DFT results

MACE-MPA-0 (machine-learned potential) predicts that MgCa2Se3 (No. 71) has a cell volume per atom of 24.8 Å^3/atom.
SevenNet-0 (machine-learned potential) gives Ba4SiGeO8 (No. 31) a cell volume per atom of 17.2 Å^3/atom.
DFT-PBEsol predicts that rock-salt indium(III) nitride (No. 225) (+3% uniaxial strain along [110]) has a cell volume per atom of 12.7 Å^3/atom. In experiments on unstrained InN (P63mc), the volume is 15.39 Å³/atom (diffraction).
DFT-HSE06 predicts that ZnNaLi2F6 (No. 225) has a cell volume per atom of 13.3 Å^3/atom.
DFT-PBEsol gives Ti2WCu (P4/mmm) a cell volume per atom of 14.8 Å^3/atom.
MACE-MPA-0 (machine-learned potential) predicts that BaSr3Hf4O12 (P4/mmm) has a cell volume per atom of 14.4 Å^3/atom.
DFT-r2SCAN gives GaLaTe2 (No. 26) a cell volume per atom of 29.8 Å^3/atom.
optB88-vdW predicts that H6O2ICl (No. 160) (-2% biaxial strain in the (0001) plane) (remark: doubtful: it relaxed to a cell whose proportions differ from the given one's by over 8%) has a cell volume per atom of 12.9 Å^3/atom.
DFT-r2SCAN gives Ga5P2As3 (No. 119) a cell volume per atom of 21.7 Å^3/atom.
LC-ωPBE gives TlYSSe (No. 187) a cell volume per atom of 27.4 Å^3/atom.
DFT-PBEsol predicts that La2IrAg (P4/mmm) has a cell volume per atom of 23.8 Å^3/atom.
TPSS gives SiGe (No. 164) (-0.75% biaxial strain in the (0001) plane) a cell volume per atom of 20.9 Å^3/atom.
r2SCAN-L gives zinc-blende CdSe (F-43m) (-1% biaxial strain in the (110) plane) a cell volume per atom of 29.0 Å^3/atom. In experiments on unstrained CdSe (P63mc), the volume is 28.05 Å³/atom (diffraction).
PET-OMAD-S (machine-learned potential) predicts that Ta3Sn (Pm-3n) (-1.5% uniaxial strain along [111]) has a cell volume per atom of 18.1 Å^3/atom. In the lab, unstrained Ta3Sn (Pm-3n) shows a volume of 18.36 Å³/atom (diffraction).
TM predicts that SrHfP2O8 (P-3m1) has a cell volume per atom of 13.8 Å^3/atom.
HSE06+D3(BJ) predicts that Sn2HfSe6 (No. 148) has a cell volume per atom of 24.7 Å^3/atom.
MACE-MPA-0 (machine-learned potential) predicts that RuFeRb2O6 (No. 160) has a cell volume per atom of 16.7 Å^3/atom.
PET-OMat-S (machine-learned potential) predicts that AlW2Nb3 (No. 123) has a cell volume per atom of 17.2 Å^3/atom.
DFT-HSE06 predicts that CaYAu2Li2 (Cm) has a cell volume per atom of 21.5 Å^3/atom.
DFT-PBEsol predicts that FeB-type HfSi (Pnma) has a cell volume per atom of 16.7 Å^3/atom. When it is measured, the volume is 16.97 Å³/atom (diffraction).
BLYP predicts that Ca2Rh3P (R-3m) has a cell volume per atom of 18.1 Å^3/atom.
DFT-r2SCAN gives ZnCd3Mg2Te6 (No. 115) a cell volume per atom of 33.6 Å^3/atom.
DFT-PBEsol predicts that InKCs2Cl6 (No. 148) has a cell volume per atom of 32.2 Å^3/atom.
vdW-DF gives Mg2CaPAs (No. 8) a cell volume per atom of 23.6 Å^3/atom.